Computed values

Q: What does DFT (PBE) give for a sheet of PTeAsSe2 (+6% uniaxial strain in its plane, at right angles to a shortest lattice vector)?
A: The lattice parameter a is 3.764 Å, the length of lattice vector b is 10.51 Å, the mean nearest-neighbor separation is 2.496 Å, the geometric thickness (center to center of the outermost atoms) is 5.452 Å, the shortest Te–neighbor distance in the first coordination shell is 2.623 Å and the d_max from Te to its first coordination shell is 2.803 Å.

Task: estimate the PBE+U result for Mn3Ta4O13 (space group Cm, no. 8).
Answer: lattice parameter a 12.91 Å, length of lattice vector b 7.492 Å, lattice parameter c 7.360 Å and β (conventional cell) 124.0 deg

Task: estimate the DFT (PBE) result for a sheet of PtS2.
Answer: lattice parameter a 3.571 Å, mean nearest-neighbor separation 2.400 Å, geometric thickness (center to center of the outermost atoms) 2.456 Å, shortest Pt–neighbor distance in the first coordination shell 2.400 Å and d_max from Pt to its first coordination shell 2.400 Å

Q: What does DFT (PBE) give for Li2PdO2 (space group Immm) (+3% biaxial strain in the (100) plane)?
A: The lattice parameter a is 2.980 Å, the length of lattice vector b is 3.910 Å, the lattice parameter c is 9.533 Å, the D_calc is 4.553 g cm⁻³, the mean nearest-neighbor separation is 2.022 Å and the shortest O–neighbor distance in the first coordination shell is 2.012 Å.
Experiment gives Li2PdO2 (Immm) a = 2.975, b = 3.74, c = 9.354 Å (diffraction, on the paper's own axes). Experiment gives unstrained Li2PdO2 (Li2CuO2 type, Immm) a density of 4.85 g/cm³ (single crystal, X-ray density, single-crystal X-ray diffraction).